Simulation summary

1. Zr$_{2}$TaNbN$_{4}$ (Pmm2, No. 25), biaxially strained by +1% in the (001) plane: r²SCAN lattice constant a 3.096 Å, lattice constant b 5.588 Å, lattice constant c 5.300 Å, density 9.280 g/cm³, mean distance to the nearest neighbour 2.233 Å, shortest distance from N to its first shell of neighbours 2.204 Å
2. α-cristobalite-like CO$_{2}$: SCAN volume 7.5 Å³/atom; vs measured: CO2 (Pa-3): volume = 14.82 Å³/atom (150 K, diffraction)
3. CdPbO$_{2}$ (P4mm, No. 99), pressure: 6 GPa: rev-vdW-DF2 hole mass (harmonic mean over directions) 0.387 m_e
4. PbMgSeTe (R3m): HSE06@PBE calculated smallest direct gap 2.459 eV